Computed values

* Ti2Ni4ZnAl [P-3m1], -1.2% uniaxial strain along [1-100]: DFT-r2SCAN V/N 12.9 Å3/atom
* orthorhombic bismuth telluride [Fdd2], (100)-plane biaxial strain: +2%: GFN1-xTB (tight binding) (remark: doubtful: it relaxed to a cell whose proportions differ from the given one's by over 8%) V/N 29.5 Å3/atom [experimental value: unstrained Bi2Te3 (R-3m): volume 33.95 Å³/atom (diffraction)]
* NiPd2Fe [P4/mmm], -1% biaxial strain in the (001) plane: DFT-PBEsol V/N 12.8 Å3/atom
* rhombohedral Hg$_2$Mg$_3$SeTe$_4$ [R3m], (0001)-plane biaxial strain: -1%: MACE-MPA-0+D3(BJ) (machine-learned potential) V/N 32.3 Å3/atom
* orthorhombic carbon diselenide [Cmce], under 0.5 GPa pressure: HSE06+D3 V/N 29.8 Å3/atom
* monoclinic C$_3$Si$_2$ [C2/m], uniaxial strain ε = +1% along [100]: PET-MAD-S 1.6+D3(BJ) (machine-learned potential) V/N 9.9 Å3/atom
* orthorhombic BiTeTl [Pnma]: DFT-PBEsol V/N 33.8 Å3/atom
* triclinic HfPtSe$_4$ [P$\bar{1}$]: MACE-MPA-0+D3(BJ) (machine-learned potential) V/N 22.8 Å3/atom
* tetragonal rubidium uranate [I4/mmm]: DFT-PBEsol V/N 18.6 Å3/atom
* tetragonal neptunium hexaboride [P4/mmm]: DFT (LDA) V/N 9.3 Å3/atom
* hexagonal Bi$_2$ZnZr$_6$ [P$\bar{6}$2m]: DFT-r2SCAN V/N 22.8 Å3/atom
* cubic AuF$_6$I [Fm$\bar{3}$m]: DFT-PBEsol V/N 21.1 Å3/atom